Simulation summary

Formula	Symmetry	Method	Atomic volume [A^3/atom]	experimental value
Hf6Os5Au2	I4/mmm	r2SCAN	17.4	-
SrMg5Sn3N8	P1	r2SCAN	15.3	-
Ti<sub>2</sub>InN	R-3m	r2SCAN	14.4	-
Ti3Sn	Fm-3m	r2SCAN	17.9	-
Na4GeTe4	P-421c	r2SCAN+rVV10	31.7	-
AuAl<sub>31</sub>Sn<sub>16</sub>Te<sub>16</sub>	P2	HSEsol	29.5	-
SCBO	I-42m	r2SCAN	12.3	volume 12.21 Å³/atom (100 K, diffraction)
ZrTiCu2GeSi	I4mm	r2SCAN	15.1	-